Crystal; Symmetry; Case; Method; Result; lab value
cadmium stannate; Pbam, no. 55; -; Boltzmann equation in r2SCAN; "Wigner coherence term as a fraction of the total lattice thermal conductivity at 300 K (r2SCAN, Boltzmann transport) 6.00 %; max-to-min anisotropy ratio of the phonon thermal conductivity at 300 K from r²SCAN BTE calculations 1.78; lattice thermal conductivity along the least conductive direction at 300 K (BTE, r2SCAN) 5.35 W/(m·K); average frequency-normalised phonon linewidth at 300 K (Boltzmann transport, r2SCAN) 2.90 %; BTE-calculated mean phonon thermal conductivity κph at 300 K using the r²SCAN functional 6.99 W/(m·K)"; -
NbNi2Sn2Y; R3m, no. 160; -; r2SCAN's bands fitted to HSE06's (with spin-orbit coupling); energy gap Eg of the band structure used, at the HSE06+SOC level 0.58 eV; -
Bi2SeS2; R-3m; -; r2SCAN+D4; net spin moment 0.00 μB/atom; -
LaFeGe3; I4mm; -; r2SCAN meta-GGA; "shear modulus μ 52 GPa; Young's modulus of elasticity 129 GPa"; -
O7Sc2Ti2; C2/m, no. 12; -; DD-r2SCANH; computed Eg 6.38 eV; -
BaMg2Pb2; P4/nmm, no. 129; -; r2SCAN meta-GGA; E_f -0.51 eV per atom; -
AuMnSn; F-43m, no. 216; -; r2SCAN meta-GGA; bulk modulus B 91 GPa; -
P3SSc4; I4/mmm, no. 139; -; isotropic Eliashberg theory in r2SCAN; r2SCAN-based isotropic Migdal–Eliashberg critical temperature corrected for spin-orbit interaction where applicable 0.0 K; -
V2SiO5; P-1; temperature: 300; r2SCAN meta-GGA; "four-phonon (4ph) share of scattering among the phonons responsible for heat transport at 300 K from the Peierls–Boltzmann equation in r2SCAN 2.4 %; MFP below which phonons contribute 50% of κ_lat at 300 K (r²SCAN, BTE) 76.5 nm"; -
rhombohedral bismuth ferrite; R3c, no. 161; -; r2SCANh; "computed min. direct gap 3.27 eV; computed fundamental gap including spin–orbit effects 3.11 eV; ρ 8.37 g cm⁻³; formation energy ΔEcp relative to the most competing phases 10 meV per atom"; density = 8.33 g/cm³ (rhombohedral R3c, powder, X-ray density, XRD Rietveld)
O5Si2Sr; C2/c, no. 15; -; r2SCAN meta-GGA; E_f -3.15 eV per atom; -
AlRbS3; Cc, no. 9; -; r2SCAN, averaged at 300 K, over all directions; ⟨mh*⟩ 2.12 m₀; -
Nb3Al3C; Fd-3m; -; r2SCAN meta-GGA; E_f -0.51 eV per atom; -
chalcopyrite ZnSiP2; I-42d; temperature: 300; HSE06 hybrid DFT; c-axis κl at T = 300 K obtained by solving the BTE at the HSE06 level 28.05 W/(m·K); -
CaCoIO6; P312, no. 149; -; r2SCAN meta-GGA; "ρ 4.89 g cm⁻³; formation energy ΔEcp relative to the most competing phases -61 meV per atom; cohesive energy per atom 4.20 eV per atom"; -
(103) Bi3In5 surface; I4/mcm, no. 140; -; r2SCAN+rVV10; surface formation energy 0.49 J/m²; -
CN4Sc5; I4/m, no. 87; -; r2SCAN with the coupling to phonons; Sommerfeld coefficient γ (r2SCAN, SOC-corrected where applicable) 8.12 mJ/(mol K²); -
Ag4(SO4)Se; P213; -; r2SCAN meta-GGA; E_f -0.75 eV per atom; -
BaIn2Sb4; Pnma; -; HSE06 hybrid DFT; "computed min. direct gap 0.63 eV; ρ 6.14 g cm⁻³; formation energy ΔEcp relative to the most competing phases 28 meV per atom"; band gap = 0.1 eV (approximate), density = 6.327 g/cm³ (orthorhombic, calculated from lattice parameters)
ZrNi2Zn3; P6/mmm; -; r2SCAN meta-GGA; r2SCAN electron-phonon resistivity at 300 K in the lowest-resistivity direction, including any SOC correction 17.88 uOhm cm; -
Zn3MoN4; Pmn21; temperature: 300, grain: 50; Boltzmann equation in PET-MAD, on a structure that the potential relaxed and DFT didn't; κl,avg (grain size 50 nm, 300 K, MLIP-BTE) 10.27 W/(m·K); -
VCoGe; F-43m; -; r2SCAN meta-GGA; bulk modulus B 194 GPa; -
AlSb; F-43m; -; HSE06 hybrid DFT; average volume per atom 29.4 Å³/atom; volume = 28.86 Å³/atom (diffraction)
CuHfMnS4; Imma, no. 74; -; r2SCAN meta-GGA; average volume per atom 19.1 Å³/atom; -